| Compound | Symmetry | Case | Method | Remark | Result | measured |
|---|---|---|---|---|---|---|
| CrVS₄ (chromium vanadium sulfide) | P6̄m2, no. 187 | -1.5% equibiaxial strain in (0001) | PBE+D3(BJ) | - | magnetic moment 0.09 μB per atom | - |
| Zn₄S₂SeTe | P3m1, no. 156 | P3m1 ordered phase, 10% dissimilar pairs | PBE | doubtful: it includes the strain energy of another functional's geometry | formation energy -0.64 eV per atom | - |
| Sc₂InN₃ (scandium indium nitride) | Immm, no. 71 | -3.6% [100] uniaxial strain | r2SCAN | - | hole conductivity effective mass (directional harmonic mean) 0.556 m_0; strain-induced change in total energy 18.97 meV atom⁻¹; applied uniaxial stress (σ > 0 for tension) -14.66 GPa | - |
| La₆CdInC₂ (lanthanum cadmium indium carbide) | P4/mmm, no. 123 | +1.6% equibiaxial strain in (110) | PBE | - | near-Fermi-level density of states (DOS, window half-width ≈ 0.2 eV) 0.935 states/eV per atom | - |
| Pb2TiSnO6 | Pmm2 | - | vdW-DF-cx | - | calculated smallest direct gap 1.727 eV | - |
| Sr₂TiNbO₆ (strontium titanium niobium oxide) | P4/mmm, no. 123 | (110) biaxial strain, ε_∥ = +1.6%, ε_⊥ = 0 | PBE | - | near-Fermi-level density of states (DOS, window half-width ≈ 0.2 eV) 0.220 states/eV per atom | - |
| In3Sn | Cmmm | - | PET-OMAD-S (machine-learned potential) | doubtful: it relaxed to a cell whose proportions differ from the given one's by over 8% | formation energy 0.00 eV per atom | - |
| wurtzite-derived ZnSiN₂ | - | - | PBE | - | length of lattice vector a 5.283 Å; lattice constant b 6.310 Å; c-axis lattice parameter 5.073 Å; calculated density 4.772 g cm⁻³; nearest-neighbor distance averaged over all atoms 1.828 Å; minimum Zn–neighbor distance d_min 2.052 Å | a = 5.246, b = 6.28, c = 5.022 Å (powder XRD, on the paper's own axes) |
| ordered GaTe₀.₂₅Se₀.₇₅ | P3m1, no. 156 | - | r2SCAN+rVV10 | doubtful: it includes the strain energy of another functional's geometry | formation energy -0.58 eV per atom | - |
| BaBe₃O₄ (barium beryllium oxide) | P6̄2c, no. 190 | - | revPBE | - | calculated smallest direct gap 4.516 eV | - |
| NbWCN | Pmm2, no. 25 | -1.5% equibiaxial strain in (010) | rev-vdW-DF2 | - | calculated E_gap 0.00 eV | - |
| ordered Sn₀.₁₂₅Si₀.₈₇₅ | P4̄3m, no. 215 | +0.5% equibiaxial strain in (001) | PBE0 | - | calculated E_gap 1.51 eV | - |